{"compound": "cubic Li", "space_group": "Im-3m, No. 229", "measured": "bulk modulus 11.8 GPa (bcc)", "method": "rev-vdW-DF2", "bulk modulus [GPa]": 13}
{"compound": "6H-CSi", "space_group": "P63mc, No. 186", "system": "(11-20) plane strained biaxially by +1.2%", "measured": "unstrained CSi (6-layer polytype, P63mc): volume 10.36 Å³/atom (diffraction)", "method": "GGA-PBEsol", "volume [Å³/atom]": 11}
{"compound": "ZrSe2", "system": "sheet", "method": "PET-MAD-S 1.6+D3(BJ) (machine-learned potential)", "remark": "without LO-TO splitting", "highest zone-center phonon [cm-1]": 257}
{"compound": "InSc2F9", "space_group": "Cmmm", "method": "HSE03", "computed band gap [eV]": 7.8}
{"compound": "monoclinic HfN4NbTi2", "space_group": "P2/m, No. 10", "method": "PET-MAD-S 1.6 (machine-learned potential)", "volume [Å³/atom]": 10}
{"compound": "SrMgO2", "space_group": "R-3m", "system": "at 4 GPa", "method": "GGA-PBEsol", "computed band gap [eV]": 3.6}
{"compound": "SbSe4V", "system": "two-dimensional crystal, uniaxially strained in-plane by -0.8%, normal to a shortest lattice vector", "method": "GGA-PBEsol", "magnetic moment [μB/atom]": 0.0}
{"compound": "Rb2S", "space_group": "Pnma", "method": "GGA-PBEsol", "computed band gap [eV]": 2.0}
{"compound": "monoclinic B4Fe3Ni", "space_group": "Pm, No. 6", "method": "GGA-PBEsol", "mean distance from the Ni site to its 7 nearest neighbours [Å]": 2.123}
{"compound": "rhombohedral Ba3Mn2O8", "space_group": "R-3m, No. 166", "system": "+1.5% uniaxial strain parallel to [0001]", "method": "WC", "magnetic moment [μB/atom]": 0.3}
{"compound": "Li2MnV3O8", "space_group": "R3m", "system": "-1.5% uniaxial strain along [0001]", "method": "GGA-PBE", "volume [Å³/atom]": 10}
{"compound": "rhombohedral ordered In1.5Al0.5O3", "space_group": "R3, No. 146", "system": "R3 chemical order, 50% hetero-pairs", "method": "GGA-PBE", "computed band gap [eV]": 1.6}